{"compound": "HgMgTe3Zn", "space_group": "No. 44", "method": "PET-OMat-S (machine-learned potential)", "remark": "without LO-TO splitting", "highest Γ-point phonon frequency [cm-1]": 259}
{"compound": "TiNiGeV", "space_group": "Pmn21", "method": "PET-OMat-S (machine-learned potential)", "remark": "without LO-TO splitting", "highest Γ-point phonon frequency [cm-1]": 310}
{"compound": "cubic sodium selenoantimonate", "space_group": "No. 217", "method": "PBEsol", "remark": "without LO-TO splitting", "highest Γ-point phonon frequency [cm-1]": 248}
{"compound": "molybdenum disulfide", "system": "isolated sheet, under an in-plane biaxial strain of +2.4%", "method": "RPBE", "remark": "without LO-TO splitting", "highest Γ-point phonon frequency [cm-1]": 438}
{"compound": "AgBiO2", "space_group": "No. 99", "method": "SevenNet-l3i5+D3(BJ) (machine-learned potential)", "remark": "without LO-TO splitting", "highest Γ-point phonon frequency [cm-1]": 391}
{"compound": "cubic CsPbBr3", "space_group": "Pm-3m", "system": "+3% uniaxial strain along [110], other dimensions held", "method": "r²SCAN", "remark": "without LO-TO splitting", "highest Γ-point phonon frequency [cm-1]": 87}
{"compound": "alpha-lead(II) oxide", "system": "(001)-plane biaxial strain: +2.25%", "method": "LDA", "remark": "without LO-TO splitting", "highest Γ-point phonon frequency [cm-1]": 384}
{"compound": "rhodium(III) oxide", "space_group": "No. 167", "system": "(0001)-plane biaxial strain: +1%", "method": "PET-OMat-S (machine-learned potential)", "remark": "without LO-TO splitting", "highest Γ-point phonon frequency [cm-1]": 585}
{"compound": "Sr2H2ClBr", "space_group": "P4mm", "system": "at 4 GPa", "method": "PET-OMAD-S (machine-learned potential)", "remark": "without LO-TO splitting", "highest Γ-point phonon frequency [cm-1]": 1009}
{"compound": "lithium niobate", "space_group": "No. 14", "method": "PBEsol", "remark": "without LO-TO splitting", "highest Γ-point phonon frequency [cm-1]": 898, "measured": "LiNbO3 (R-3): highest zone-centre phonon 738 cm⁻¹ (powder, Raman scattering)"}
{"compound": "Ru4Ge3C", "space_group": "R3", "method": "PET-OMat-S (machine-learned potential)", "remark": "without LO-TO splitting", "highest Γ-point phonon frequency [cm-1]": 562}
{"compound": "MgTe3", "space_group": "P-421m", "method": "PET-OMat-S (machine-learned potential)", "remark": "without LO-TO splitting", "highest Γ-point phonon frequency [cm-1]": 226}
{"compound": "ordered W0.5Mo0.5N", "space_group": "No. 164", "method": "PET-OMat-S (machine-learned potential)", "remark": "without LO-TO splitting", "highest Γ-point phonon frequency [cm-1]": 568}
{"compound": "CsNbSe3", "space_group": "No. 221", "method": "vdW-DF-cx", "remark": "without LO-TO splitting", "highest Γ-point phonon frequency [cm-1]": 192}
{"compound": "L11 CuNi", "space_group": "No. 166", "system": "pressure: 1.5 GPa", "method": "PBE", "remark": "without LO-TO splitting", "highest Γ-point phonon frequency [cm-1]": 274}
{"compound": "HfSe", "space_group": "P-6m2", "method": "SevenNet-0 (machine-learned potential)", "remark": "without LO-TO splitting", "highest Γ-point phonon frequency [cm-1]": 192}
{"compound": "AlB2-type hafnium diboride", "space_group": "No. 191", "system": "+1.6% strain along the [0001] axis, no transverse cell relaxation", "method": "MACE-MPA-0 (machine-learned potential)", "remark": "without LO-TO splitting", "highest Γ-point phonon frequency [cm-1]": 724}
{"compound": "AgAlSSe", "space_group": "No. 160", "system": "+3% biaxial (0001) strain at constant perpendicular cell length", "method": "PBE", "remark": "without LO-TO splitting", "highest Γ-point phonon frequency [cm-1]": 486}
{"compound": "AgAlCoTi", "space_group": "No. 99", "method": "PBE", "remark": "without LO-TO splitting", "highest Γ-point phonon frequency [cm-1]": 301}
{"compound": "ordered Pt2Ge0.75Si0.25", "space_group": "No. 187", "method": "MACE-MPA-0 (machine-learned potential)", "remark": "without LO-TO splitting", "highest Γ-point phonon frequency [cm-1]": 289}
{"compound": "AlGa2N4Y", "space_group": "No. 160", "method": "SevenNet-l3i5 (machine-learned potential)", "remark": "without LO-TO splitting", "highest Γ-point phonon frequency [cm-1]": 687}
{"compound": "ordered GaTe0.25Se0.75", "space_group": "No. 156", "method": "PET-MAD-S 1.6+D3(BJ) (machine-learned potential)", "remark": "without LO-TO splitting", "highest Γ-point phonon frequency [cm-1]": 304}
{"compound": "Ge3Pb", "space_group": "No. 187", "method": "PBE", "remark": "without LO-TO splitting", "highest Γ-point phonon frequency [cm-1]": 250}
{"compound": "tetragonal SrHfO3", "space_group": "I4/mcm", "method": "PBE", "remark": "without LO-TO splitting", "highest Γ-point phonon frequency [cm-1]": 794}
{"compound": "quartz (silica)", "space_group": "No. 152", "system": "(0001)-plane biaxial strain: +2.25%", "method": "PBEsol", "remark": "without LO-TO splitting", "highest Γ-point phonon frequency [cm-1]": 1148, "measured": "unstrained SiO2 (P3221): highest zone-centre phonon 1157 cm⁻¹ (1.5 K, infrared reflectivity fit)"}
{"compound": "Al4As2PSb", "space_group": "No. 25", "system": "uniaxially strained by +0.8% along [100]", "method": "PBEsol", "remark": "without LO-TO splitting", "highest Γ-point phonon frequency [cm-1]": 412}
{"compound": "Ca3SSr", "space_group": "No. 221", "method": "PET-OMAD-S (machine-learned potential)", "remark": "without LO-TO splitting", "highest Γ-point phonon frequency [cm-1]": 226}
{"compound": "Ni3In", "space_group": "Pm-3m", "method": "PBEsol", "remark": "without LO-TO splitting", "highest Γ-point phonon frequency [cm-1]": 257}
{"compound": "AsAuSr", "space_group": "No. 194", "system": "(10-10)-plane biaxial strain: -3%", "method": "PBE", "remark": "doubtful: the k-mesh, or the interpolation on it, may be too coarse; without LO-TO splitting", "highest Γ-point phonon frequency [cm-1]": 167}
{"compound": "2H-tungsten diselenide", "method": "GFN1-xTB (tight binding)", "remark": "without LO-TO splitting", "highest Γ-point phonon frequency [cm-1]": 311, "measured": "highest zone-centre phonon 310 cm⁻¹ (resonant Raman scattering)"}
{"compound": "O6PbSrTi2", "space_group": "No. 99", "method": "r²SCAN", "remark": "without LO-TO splitting", "highest Γ-point phonon frequency [cm-1]": 789}
{"compound": "MnPtAgGa", "space_group": "F-43m", "method": "MACE-MPA-0 (machine-learned potential)", "remark": "without LO-TO splitting", "highest Γ-point phonon frequency [cm-1]": 174}